[PBEsol] AlV4B5 (#38), at p = 1.5 GPa: theoretical band gap = 0.0 eV
[rMS-RPBEl] CuAu-ordered copper indium sulfide (#115): theoretical band gap = 0.1 eV [lab value: CuInS2 (chalcopyrite, I-42d): band gap 1.53 eV (single crystal, 300 K, spectroscopic ellipsometry)]
[MS-PBEl] Ni2CoVSi8 (#166), at p = 6 GPa: theoretical band gap = 0.0 eV
[WC] AgNiPd6 (#123), +1% uniaxial deformation along [001]: theoretical band gap = 0.0 eV
[LDA] Sb2Te3 (antimony telluride) (#164): theoretical band gap = 0.2 eV [lab value: Sb2Te3 (tetradymite, R-3m): band gap 0.3 eV (298 K)]
[HSEsol] BiNiNO (#129): theoretical band gap = 0.0 eV
[TM] Sc5In3 (Cmmm): theoretical band gap = 0.0 eV
[PBEsol] Ba4Sr6PdRh (Pmmm): theoretical band gap = 0.0 eV
[DD-r2SCANH] C17H10N5O8Se4 (#2), in the C17H10N5O8S4 lattice (remark: doubtful: the k-mesh, or the interpolation on it, may be too coarse): theoretical band gap = 1.6 eV
[v2-sregTM] Zr2SiC (#194), in the Nb2SiC lattice: theoretical band gap = 0.0 eV
[HSE06] AlFeSc2C (#123), at p = 6 GPa: theoretical band gap = 0.0 eV
[vdW-DF-cx] Al2LuCNO (#166): theoretical band gap = 0.2 eV